Computed values

formula & symmetry & functional & atomic volume [Å³ per atom] & lab value \\
\hline
ordered PdSi0.5Ge0.5 & Pmc2_1 & DFT (PBEsol) & 15.2 & - \\
willemite-II Si3N4 & - & DFT (PBEsol) & 9.6 & Si3N4 (P63/m): volume = 10.40 Å³/atom (295 K, diffraction) \\
gallium vanadium carbide (GaVC2) & P6_3mc & PET-MAD-S 1.6 (machine-learned potential) & 12.0 & - \\
antiperovskite Ca3NSb & - & r2SCAN meta-GGA & 23.0 & volume = 22.87 Å³/atom (diffraction) \\
monoclinic WP2 & - & PET-OMAD-S (machine-learned potential) & 14.5 & volume = 14.60 Å³/atom (diffraction) \\
Sn2Cd2AsP3 & C2 & PET-OMat-S (machine-learned potential) & 27.0 & - \\
indium gallium aluminum arsenide (InGaAlAs3) & Imm2 & MACE-MPA-0 (machine-learned potential) & 25.5 & - \\
Bi4AsTeSe3Br & Cm & PET-OMat-S+D3(BJ) (machine-learned potential) & 29.8 & - \\